chalcopyrite copper aluminum sulfide / optB88-vdW / atomic volume: 18.8 Å^3/atom; vs lab value: volume = 18.57 Å³/atom (diffraction)
L10 PtHg / vdW-DF-cx / cell length a: 2.985 Å / cell parameter along the c axis: 3.883 Å; vs lab value: a = 2.971, c = 3.825 Å (diffraction)